| Compound | Space group | Case | Theory | Remark | Result | experiment |
|---|---|---|---|---|---|---|
| GeSiC2 | P-6m2 | - | PBEsol+D3 | - | volume 14 Å3/atom | - |
| NiCuS2 | P-4m2 | - | SCAN+rVV10 | - | DOS within ~0.4 eV of E_F 0.913 states/eV per atom | - |
| tetragonal LiCaBN2 | I-4m2 | - | LDA | - | volume 15 Å3/atom | - |
| MgCdSe2 | P4/mmm | - | WC | - | calculated electronic band gap 0.0 eV | - |
| Ga5PAs4 | Imm2 | - | PET-MAD-S 1.6 (machine-learned potential) | - | Voigt–Reuss–Hill shear modulus 41.93 GPa; VRH Young's modulus 103.6 GPa; VRH Poisson's ratio 0.235; Vickers hardness H_V from an empirical formula 6.331 GPa; longitudinal sound speed in the polycrystalline material 4.890 km s⁻¹; aggregate shear-wave velocity V_S 2.878 km s⁻¹ | - |
| orthorhombic Y3GaSe2 | Immm | - | PBEsol | without LO-TO splitting | ω_max(Γ) 210 1/cm | - |
| CaLaAsSe | R3m | - | PBEsol | - | incompressibility 57 GPa | - |
| rhombohedral ScAlO3 (scandium aluminate) | R32 | - | PBEsol | - | effective mass of electrons 1.79 m_0 | - |
| SrGeS2 | R-3m | - | GLLB-SC | - | calculated electronic band gap 2.9 eV | - |
| trigonal MgLaAg2Cu2 | P-3m1 | - | PBEsol | - | formation enthalpy -0.1 eV/atom | - |
| tetragonal CdGa2S4 (cadmium thiogallate) | P-42m | - | N12 | without LO-TO splitting | ω_max(Γ) 347 1/cm | CdGa2S4 (I-4): highest zone-centre phonon 363 cm⁻¹ (single crystal, room-temperature Raman) |
| TiNiAl | P63/mmc | - | PBEsol | - | volume 13 Å3/atom | - |
| zinc-blende boron arsenide | - | uniaxial strain ∥ [001]: +1.5% | HSE06 | - | calculated electronic band gap 1.7 eV | unstrained BAs (cubic (zinc blende), F-43m): band gap 1.82 eV (single crystal, 300 K, UV-visible absorption) |
| Ga2AlBN4 | P-42m | - | SOGGA | - | aggregate shear-wave velocity V_S 5.234 km s⁻¹; Debye temperature from elastic wave velocities 816.1 K | - |
| cubic TiCu2Al | Fm-3m | under biaxial strain of -1% in the (110) plane | PBEsol+DMFT | - | largest long-lived d-shell local moment in the paramagnetic state 0.112 μB; maximum short-time (τ = 0) d-shell moment 1.659 μB; quasi-particle mass in units of the bare band mass 1.144 | - |
| orthorhombic TaGa3 | Fmmm | - | optB88-vdW | - | DOS within ~0.4 eV of E_F 0.260 states/eV per atom | - |